{"formula": "(010)-oriented Ni5Ru surface", "sg": "Pmmn", "case": "11.2 Å film", "xc": "PBEsol+DMFT", "maximum PM-phase persistent d-shell moment [μ_B]": 0.429, "highest instantaneous on-site magnetic moment of the d electrons [μ_B]": 1.595, "quasiparticle mass enhancement factor m*/mb": 1.932}
{"formula": "Pd8AgZn2", "sg": "C2/m", "case": "neutral H interstitial, 33-atom cell", "xc": "SOGGA", "DOS within ~0.4 eV of EF [states/eV per atom]": 0.793}
{"formula": "FrPbBi", "sg": "Imm2", "xc": "DFT-PBEsol", "lowest zone-centre optic mode frequency (negative when imaginary) [cm-1]": 34.17}
{"formula": "Ca3InGa", "sg": "Cmcm", "case": "(001) surface, 10.5 Å film", "xc": "r2SCAN+D4", "DOS within ~0.2 eV of EF [states/eV per atom]": 0.602}
{"formula": "(010)-oriented ZnBeTe2 surface", "sg": "Pmc2_1", "case": "21.4 Å film", "xc": "DFT-r2SCAN", "surface energy per unit area [J/m2]": 0.35}
{"formula": "LaAuAsH", "sg": "P3m1", "xc": "DFT-HSE06", "computed Eg^dir [eV]": 0.751, "reciprocal of the direction-averaged inverse hole effective mass [m_e]": 0.154}
{"formula": "Cs3TeO4F", "sg": "P-43m", "case": "neutral F interstitial, 36-atom cell", "xc": "r2SCAN+rVV10", "remark": "doubtful", "computed widest DOS gap near the Fermi level EF [eV]": 2.416}
{"formula": "ZnCaBaSb2", "sg": "Cmc2_1", "case": "Te_Sb (8-fold site), 1 in 12", "xc": "DFT-HSE06", "remark": "doubtful", "substitution energy E_sub [eV]": -0.42}
{"formula": "(110)-oriented ZrHf2Mg surface", "sg": "P4mm", "case": "4.4 Å film", "xc": "SCAN+rVV10", "workfunction [eV]": 3.77}
{"formula": "Cs3CdBr5", "sg": "I4/mcm", "case": "neutral Cs vacancy (11-fold site), 36-atom cell, from the pure elements", "xc": "DFT-HSE06", "remark": "doubtful: it includes the strain energy of another functional's geometry", "ΔEf [eV]": 5.07}
{"formula": "Ba2ZnO2Cl2", "sg": "C2/m", "case": "neutral Ba vacancy, 28-atom cell", "xc": "DD-r2SCANH", "computed widest DOS gap near the Fermi level EF [eV]": 3.004, "computed HOMO-LUMO gap [eV]": 2.802, "net magnetic moment of the simulation cell (spin only) [μ_B]": 2, "maximum site-projected spin moment [μ_B]": 0.797}
{"formula": "VHfS2Se2", "case": "Cr_V in a sheet, 1 in 6", "xc": "SevenNet-0 (machine-learned potential)", "substitution energy E_sub [eV]": 0.53}
{"formula": "Hg2K2SO3Cl4", "sg": "P2_1/m", "case": "In_Hg (next to 2 Cl), 1 in 4", "xc": "r2SCAN+D4", "substitution energy E_sub [eV]": -0.53}
{"formula": "Fe14CoSi", "sg": "Cmmm", "case": "neutral Si-on-Fe antisite (site 3 of 6), 32-atom cell, from the pure elements", "xc": "r2SCAN+rVV10", "ΔEf [eV]": -0.95}
{"formula": "(100)-oriented PdCs2H4 surface", "sg": "P4_2/mnm", "case": "15.3 Å film", "xc": "rSCAN", "computed band gap Eg [eV]": 2.98}
{"formula": "(100)-oriented ordered Mg0.5Zn0.5O surface", "sg": "Pmmn", "case": "7.5 Å film", "xc": "DFT-HSE06", "computed Eg^dir [eV]": 2.120, "experiment": "Mg0.5Zn0.5O (alloy, P63mc): band gap 4.5 eV (film)"}
{"formula": "CuTi5Sb2", "sg": "C2/c", "xc": "r2SCAN+D3(BJ)+SOC", "DOS within ~0.4 eV of EF [states/eV per atom]": 1.064}
{"formula": "(101)-oriented TlCo2Se2 surface", "sg": "I4/mmm", "case": "3.6 Å film", "xc": "DFT (LDA)", "remark": "doubtful", "workfunction [eV]": 4.56}
{"formula": "NiB2O4", "sg": "C2/c", "xc": "PBEsol+SOC", "remark": "not the ground state", "maximum site-projected spin moment [μ_B]": 1.586, "largest orbital moment magnitude on any atom [μ_B]": 0.142}
{"formula": "Zn2IrCa", "sg": "Cmcm", "xc": "DFT-r2SCAN", "DOS within ~0.4 eV of EF [states/eV per atom]": 0.414}
{"formula": "wurtzite CdSe", "sg": "P6_3mc", "case": "C_Se, 1 in 18", "xc": "r2SCANh", "remark": "doubtful", "computed widest DOS gap near the Fermi level EF [eV]": 0.816, "experiment": "undoped CdSe (P63mc): band gap 1.74 eV (300 K)"}
{"formula": "Y2I3", "sg": "C2/m", "xc": "r2SCAN+D3(BJ)", "lattice parameter a [angstrom]": 18.74, "b lattice parameter [angstrom]": 4.069, "c [angstrom]": 10.91}
{"formula": "(110)-oriented VHf4N4 surface", "sg": "I4/m", "case": "9.8 Å film", "xc": "DFT-PBEsol", "surface energy per unit area [J/m2]": 2.97}
{"formula": "(110)-oriented Mo2Nb2CN3 surface", "sg": "P2/m", "case": "7.6 Å film", "xc": "HSEsol", "workfunction [eV]": 3.68}
{"formula": "PdCoNiAuIn6", "sg": "Pm", "xc": "vdW-DF-cx", "DOS within ~0.4 eV of EF [states/eV per atom]": 0.393}
{"formula": "(010)-oriented LaRb2CsF6 surface", "sg": "C2/m", "case": "14.0 Å film", "xc": "r2SCAN+SOC", "remark": "doubtful: it includes the strain energy of another functional's geometry", "surface energy per unit area [J/m2]": 0.18}
{"formula": "Sc2In3AlN6", "sg": "Cm", "case": "neutral N interstitial, 24-atom cell", "xc": "DFT-r2SCAN", "greatest distance moved by any host atom [angstrom]": 0.635}
{"formula": "Fe5Si3", "sg": "P6_3/mcm", "case": "Ni_Fe (8-fold site), 1 in 20", "xc": "DFT-r2SCAN", "lattice parameter a [angstrom]": 6.700, "c [angstrom]": 4.671, "mean dopant-site bond length (CN = 8) [angstrom]": 2.368, "relative change in mean atomic volume [%]": -0.171}
{"formula": "Ba3Cu2O5", "sg": "Immm", "xc": "PBEsol+DMFT", "maximum PM-phase persistent d-shell moment [μ_B]": 0.160, "highest instantaneous on-site magnetic moment of the d electrons [μ_B]": 0.706, "quasiparticle mass enhancement factor m*/mb": 1.428}
{"formula": "(100)-oriented AlZn2AgSe4 surface", "sg": "I-42m", "case": "14.4 Å film", "xc": "DFT-HSE06", "conduction band minimum below the vacuum level [eV]": 4.53}
{"formula": "PdNb3Ti4", "sg": "Pmmm", "case": "neutral V_Nb (site 2 of 2), 32-atom cell, from the pure elements", "xc": "DFT-r2SCAN", "ΔEf [eV]": 1.59}
{"formula": "Bi2Te3-type In2Te3", "case": "Nb_In, 1 in 14", "xc": "BEEF-vdW", "DOS within ~0.4 eV of EF [states/eV per atom]": 0.315}